Computed values

At the r2SCAN+rVV10 level, the Zn2SbI (101) surface (I-42d, no. 122) shows an ionisation energy by the slab's functional of 5.31 eV and an electron affinity by the slab's functional of 3.65 eV. At the VASP (PBEsol with hybrid band edges) level, SnS, doped with 10^20.03 cm⁻³ Na, grown at 450 °C with anion share 1 shows a log10 of the holes per cm³ of 20.03, a log10 of the compensating charge per cm³ of 14.87 and a supersaturation of -0.0352 eV. At the r2SCAN+rVV10 level, PaC (protactinium carbide) (Cmcm, no. 63) shows a net moment of 0.00 μB per atom. At the r2SCAN level, the (103) facet of HoNi2P2 (holmium nickel phosphide) (I4/mmm, no. 139) (remark: on (103), nearest to Ni) shows a barrier to splitting adsorbed H2 in r2SCAN of 0.51 eV, a barrier to splitting gaseous H2 in r2SCAN of 0.32 eV, an energy of H2's fragments side by side in r2SCAN of 0.27 eV and a transition-state energy for splitting H2 in r2SCAN of 0.32 eV. At the r2SCAN level, orthorhombic InAgS2 shows a volume of 24.7 Å³ per atom. When it is measured, the volume is 24.22 Å³/atom (diffraction). According to HSE06, TlAlF6 (thallium aluminum fluoride) (R-3, no. 148) has a calculated least direct gap of 5.33 eV. At the r2SCAN level, the O self-interstitial (O_i) in LaCuO2 (lanthanum copper oxide) (P63/mmc, no. 194) shows a binding energy of one added O atom of 1.21 eV, a volume that one added O atom takes up of -0.4 Å³, a change of the cell's net moment with one O atom added of 2 μB and a size of the change of volume on adding one O atom of 0.4 Å³. According to r2SCAN+rVV10, Tl5OBr3 (I4/mcm) has a calculated band gap of 1.15 eV. At the VASP (PBE+U) level, Mo(100)|CaO|MnO|MnO at −1% strain shows a work function of 2.51 eV, an ordering energy of 43.1 meV, a film's stress of -9.85 N/m and a work of separation of 1.63 J/m². According to r2SCAN, Ruddlesden-Popper CoSr2O4 has a density of 5.54 g/cm³, an energy above competing phases of 18 meV/atom, a cohesive energy of 5.11 eV/atom and a states at Fermi level of 0.29 per eV per atom. According to r2SCAN+rVV10, the La-Mg-Ni compound LaMgNi4 (F-43m, no. 216) has a volume of 14.6 Å³ per atom. According to r2SCAN+D4, CdI2-type ZrTe2 has a density of 6.08 g/cm³ and a states at Fermi level of 0.17 per eV per atom. As measured, it has a density of 6.38 g/cm³.